DFT results

Rb_{Ba} in BaPtP (#198) (site fraction 1/8) was studied in r2SCAN, where its a-axis length equals 6.567 Å, its average of the 20 shortest interatomic distances from the doping site equals 3.684 Å and its per-atom volume change ΔV/V_0 equals -0.021 %.
Within optB88-vdW, Ba3Al3Si2Ge (#155) (remark: doubtful: it includes the strain energy of another functional's geometry) is found to have an enthalpy of formation of -0.52 eV per atom.
Within PBEsol, Nb5Te4 (I4/m) is found to have an a-axis length of 10.27 Å, a lattice constant c of 3.626 Å, a crystallographic density D_x of 8.465 g/cm3, an average nearest-neighbour interatomic distance of 2.776 Å and a shortest interatomic distance of 2.756 Å. In the lab, it shows a = 10.231, c = 3.719 Å (diffraction).
Within PBE+D3(BJ), wurtzite indium nitride (#186) is found to have an average volume per atom of 16.0 Å3/atom. When InN (P63mc) is measured, the volume is 15.39 Å³/atom (diffraction).
Cd_{Zn} (site 2 of 5) in zinc sulfide (ZnS) (#8) (site fraction 1/15) was studied in PBEsol, where its substitution energy equals 0.52 eV.
Within HSE06@PBE, the (11-20) facet of Zn2SSe (#160) (slab thickness = 4.0 Å) is found to have an electron affinity of 3.11 eV.
Within HSEsol, the (100) facet of Zn5Se4Te (#119) (slab thickness = 8.1 Å) is found to have a calculated band gap of 2.54 eV.
A sheet of AlB3N4 was studied in LDA, where its electron affinity equals 1.71 eV.
A 2D form of As4P3I3 (#8) (1 layer thick) was studied in PBE+D3(BJ) (remark: doubtful), where its ionization potential equals 5.26 eV.
Within vdW-DF, a sheet of Ga8TeSe3S4 (remark: doubtful: it includes the strain energy of another functional's geometry) is found to have an enthalpy of formation of -0.53 eV per atom.
The (100) facet of rutile hafnium oxide (slab thickness = 4.8 Å) was studied in LDA, where its electron affinity equals 3.73 eV. Measurements on HfO2 (phase not stated) find an electron affinity of 2.5 eV.
The (100) facet of Li2Ag5 (#12) (slab thickness = 9.7 Å) was studied in PET-OMAD-S (machine-learned potential), where its E_surf equals 0.98 J/m^2.
Va_{Al}⁰ in barium aluminum tantalate (Ba2AlTaO6) (#225) (40-atom simulation cell) was studied in PBEsol (remark: doubtful: the moment doesn't fit the electron count, so bands are partly filled on this k-mesh), where its calculated width of the largest electronic gap close to E_F equals 3.382 eV and its calculated ε(lowest unoccupied) − ε(highest occupied) equals 0.000 eV.
Al2GeSiO7 (Cm) was studied in rigid-ion Morse (force field), where its average volume per atom equals 10.3 Å3/atom.
The (11-20) surface of ferroelectric LiNbO3 (R3c) (5.1 Å film) was studied in PBE (remark: doubtful: it includes the strain energy of another functional's geometry), where its E_surf equals 0.76 J/m^2.
The (11-20) facet of lithium thiogallate (LiGaS2) (#160) (slab thickness = 3.6 Å) was studied in MACE-MPA-0 (machine-learned potential), where its E_surf equals 0.04 J/m^2.
H_{i}⁰ in CdMgSSe (#160) (28-atom simulation cell) was studied in PBE, where its maximum host-atom displacement Δr_max equals 0.497 Å.
GeSi9 (#119) was studied in GFN1-xTB (tight binding), where its bulk modulus equals 83 GPa.
The (10-10) facet of TiMoN2 (#164) (slab thickness = 9.8 Å) was studied in PBEsol, where its E_surf equals 2.23 J/m^2.
Within revPBE, the (11-20) facet of w-boron nitride (#186) (slab thickness = 7.6 Å) (remark: doubtful: it includes the strain energy of another functional's geometry) is found to have an E_surf of 2.00 J/m^2.
The (110) facet of Co2PdNi2 (#107) (slab thickness = 3.5 Å) was studied in vdW-DF-cx, where its work function equals 4.79 eV.
A neutral Sb vacancy (site 1 of 4) in GaAl2Sb3 (Cm) (36-atom cell, from the pure elements) was studied in WC (remark: doubtful: it includes the strain energy of another functional's geometry), where its E_form equals 2.83 eV.
The (0001) facet of GdH3O3 (#176) (slab thickness = 7.2 Å) was studied in PBE, where its net magnetic moment μ equals 1.00 Bohr magnetons per atom.
BaCuNiAs2 (I-4m2) was studied in PBE, where its calculated band gap equals 0.00 eV.
Within PBE, the (11-20) facet of Pb3CdS4 (#166) (slab thickness = 10.2 Å) is found to have an ionization potential of 4.68 eV.
Within WC, the (110) facet of chalcopyrite magnesium silicon arsenide (slab thickness = 8.4 Å) is found to have an ionization potential of 5.09 eV.
Within PBE, the (100) facet of SnCO4 (#82) (slab thickness = 7.3 Å) is found to have an E_surf of 0.49 J/m^2.
GaAlAs2 (P3m1) was studied in PBEsol, where its calculated width of the largest electronic gap close to E_F equals 0.824 eV and its calculated ε(lowest unoccupied) − ε(highest occupied) equals 0.824 eV.
The (11-20) facet of NbVN2 (#156) (slab thickness = 6.1 Å) was studied in PBEsol, where its electron affinity equals 4.22 eV.
The (010) facet of TiPtSi2 (#26) (slab thickness = 18.7 Å) was studied in r2SCAN, where its work function equals 4.85 eV.
Within PBEsol, Se_{Pb}⁰ in rocksalt lead selenide (32-site supercell, μ_Pb at the Pb-rich limit) (remark: doubtful) is found to have an E_form of 3.68 eV.
The (100) facet of In2AlAs3 (#119) (slab thickness = 4.2 Å) was studied in optB88-vdW, where its ionization potential equals 5.21 eV.